We ran r2SCAN on ordered Mg0.75Zn0.25Rh (#166) and found that its calculated energy gap is 0.00 eV. We ran r²SCAN+U on CoF6KSb (#143) and found that its ΔE_hull is 77 meV atom⁻¹, its density is 4.14 g/cm³ and its E_form (SOC) is -2.542 eV atom⁻¹. We ran r²SCAN+rVV10 on C10H6Br2O (#19) and found that its Br 4p orbital occupancy per atom is 5.0 and its mean energy of the filled bromine 4p states measured from the valence band edge is -2.94 eV. When MoO5V (#8) is calculated with GW (G0W0 from r²SCAN), the calculated energy gap is 1.29 eV. When MoO5V (P4/n) is measured, the band gap is 1.6 eV (photoacoustic spectroscopy). We ran r2SCAN on Co5FeS8 (#216) and found that its mean Bader atomic volume of cobalt is 9.8 Å^3, its mean Bader atomic volume of iron is 12.7 Å^3 and its mean Bader atomic volume of sulfur is 18.9 Å^3. We ran r²SCAN+rVV10 on Eu3O(OH)4 (P-3m1) and found that its Eu 5d partial density of states at the Fermi level per eV per Eu atom is 0.020, its Eu 4f partial density of states at the Fermi level per eV per Eu atom is 0.73, its O 2p partial density of states at the Fermi level per eV per O atom is 0.014 and its H 1s partial density of states at the Fermi level per eV per H atom is 0.002. When La8SiBi5 (I-4) is calculated with r²SCAN+rVV10, the volume per atom is 33.2 Å^3/atom. When Pd2Ag5Au5 (C2/m) is calculated with r2SCAN, the minimum Pd–Au interatomic distance is 2.82 angstrom, the minimum Pd–Ag interatomic distance is 2.83 angstrom, the nearest-neighbour spacing d(Au–Au) is 2.84 angstrom and the minimum Ag–Au interatomic distance is 2.85 angstrom. We ran r2SCAN on matlockite-type SrClF (P4/nmm) and found that its E(VB) − E(VB−1) is 0.00 eV. We ran r2SCAN on SrZn13 (Fm-3c) and found that its stiffness matrix element C11 is 179 GPa, its stiffness matrix element C12 is 37.9 GPa and its stiffness matrix element C44 is 50.3 GPa. When GeS3Sr (#12) is calculated with r²SCAN+rVV10, the stiffness matrix element C44 is 26.8 GPa, the stiffness matrix element C55 is 30.3 GPa, the stiffness matrix element C66 is 16.2 GPa, the stiffness matrix element C15 is 8.5 GPa, the stiffness matrix element C25 is 1.3 GPa and the stiffness matrix element C35 is 11.3 GPa. When Ga3Ti2 (#83) is calculated with r2SCAN (remark: metallic, and in good metals electrons carry most of the heat), the bulk/shear modulus ratio is 1.51, the P-wave velocity V_P is 5.85 km s⁻¹, the v_t is 3.47 km s⁻¹, the mean sound velocity v_m is 3.84 km s⁻¹, the T_Debye is 459 K and the κ_ph,min is 1.1 W/(m K).